DFT results

Q: What does PBEsol give for BaLa2O5Zn [I4/mcm, #140]?
A: The volume is 15.0 Å³/atom.
Measurements on it find a volume of 15.38 Å³/atom (diffraction).